Computed values

NaAgF3 in Pm-3m by r²SCAN+rVV10 (remark: doubtful: it includes the strain energy of another functional's geometry) => formation energy from the elements -1.9 eV per atom
RhBiSe in P213 by mTASK => E$_{onset}$ (α = 10 μm⁻¹) 1.226 eV, power reflection coefficient at 589 nm 53.25 %, refractive index at 589 nm 4.461, extinction coefficient κ (λ = 589 nm) 2.889, refractive index at 193 nm 1.214, extinction coefficient κ (λ = 193 nm) 1.988
tetragonal AgLiWO$_4$ in I$\bar{4}$, tetragonal, in the unit cell of NaLiWO$_4$ by PBEsol => theoretical band gap E$_g$ 2.5 eV
tetragonal TiAg in P4/mmm, tetragonal by PET-OMat-S (machine-learned potential) => bulk modulus 103 GPa
hexagonal CdZn$_5$ in P$\bar{6}$2m, hexagonal by BEEF-vdW => N(E) within ~0.2 eV of E$_F$ 0.363 states/eV per atom
orthorhombic LiMnAsO in Pmma, orthorhombic by r²SCAN+rVV10 => theoretical band gap E$_g$ 0.0 eV
trigonal CdZnSe$_2$ in P3m1, trigonal, -3.6% (0001) biaxial strain by PBEsol+D3(BJ) (remark: without LO-TO splitting) => highest Γ-point phonon frequency 234 cm⁻¹
SrBiFeNbO6 in R3 by PBEsol => largest local spin magnetic moment μ$_{spin}$ 3.480 μ_B
tetragonal CdNi$_2$Al in P4/mmm, tetragonal by HSE06 => formation energy from the elements -0.4 eV per atom
trigonal Ga$_4$Al$_4$Te$_3$SeS$_4$ in P3m1, trigonal, -4.5% uniaxial deformation along [11$\bar{2}$0], cell otherwise fixed by SevenNet-0+D3(BJ) (machine-learned potential) => strain energy 8.934 meV per atom, uniaxial stress σ (positive in tension) -2.610 GPa
orthorhombic YNiIn in Pnma, orthorhombic by PBEsol => formation energy from the elements -0.5 eV per atom
orthorhombic La$_2$Lu$_2$SiGeO in Cmcm, orthorhombic by SevenNet-l3i5 (machine-learned potential) => transverse acoustic velocity v$_T$ in polycrystalline form 2.105 km s⁻¹, Θ$_D$ (elastic) 246.7 K
rhombohedral Sn$_3$Cd$_2$SeTe$_4$ in R3m, rhombohedral by PET-MAD-S 1.6 (machine-learned potential) => Hill-averaged shear modulus G$_H$ 18.91 GPa, VRH-averaged elastic modulus E 49.72 GPa, c$_{11}$ 68.86 GPa, c$_{12}$ 33.36 GPa, c$_{13}$ 32.89 GPa, c$_{33}$ 65.75 GPa
rhombohedral CsTcBr$_6$ in R$\bar{3}$m, rhombohedral, in the unit cell of CsTcCl$_6$ by LDA => theoretical band gap E$_g$ 0.0 eV
NbC in P-6m2 by r2SCAN => N(E) within ~0.2 eV of E$_F$ 0.791 states/eV per atom, mean carrier speed at the Fermi energy 3.701 10⁵ m/s, Hill-averaged shear modulus G$_H$ 96.59 GPa, VRH-averaged elastic modulus E 259.8 GPa, c$_{11}$ 474.4 GPa, c$_{12}$ 165.9 GPa [expt.: NbC (B1, Fm-3m): shear modulus 188 GPa (300 K); NbC (Fm-3m): Young's modulus 580 GPa]
cubic WCo$_2$ in Fd$\bar{3}$m, cubic, FM ordering by WC => net magnetic moment μ 0.0 μB/atom
monoclinic Zn$_2$Sb$_2$O$_7$ in C2/m, monoclinic, +2.4% [001] uniaxial strain by AK13 => directionally averaged hole effective mass (harmonic mean) 3.437 m₀
L21 Co$_2$FeAl by WC => N(E) within ~0.2 eV of E$_F$ 0.275 states/eV per atom, mean carrier speed at the Fermi energy 6.103 10⁵ m/s, spin polarization around the Fermi energy 57.60 %, largest local spin magnetic moment μ$_{spin}$ 2.718 μ_B [expt.: CoFe0.5Al0.5 (Pm-3m): ordered moment 2.68 μB (film, 10 nm, for Fe, 300 K, XMCD sum rules)]
Ca2ScCu4Ge3 in P-4m2 by MACE-MPA-0 (machine-learned potential) => Hill-averaged shear modulus G$_H$ 32.34 GPa, VRH-averaged elastic modulus E 83.85 GPa, c$_{11}$ 111.3 GPa, c$_{12}$ 41.45 GPa, c$_{13}$ 51.65 GPa, c$_{33}$ 106.2 GPa
Ir8Li3HgGe4 in I4/mmm by PET-OMAD-S (machine-learned potential) => Hill-averaged shear modulus G$_H$ 68.64 GPa, VRH-averaged elastic modulus E 181.2 GPa, c$_{11}$ 305.1 GPa, c$_{12}$ 163.0 GPa, c$_{13}$ 124.6 GPa, c$_{33}$ 170.7 GPa
Zr2TiCu3 in P4/mmm by PBEsol (remark: without LO-TO splitting) => highest Γ-point phonon frequency 227 cm⁻¹
Ca2PbCl6 in P-31m by PBEsol+D3(BJ) => theoretical direct gap E$_g$,dir 3.981 eV
SbS2 in C2/m by LDA => cell volume per atom 24 Å3/atom
orthorhombic CaSe$_2$ in Pnnm, orthorhombic by HSE06 => cell volume per atom 29 Å3/atom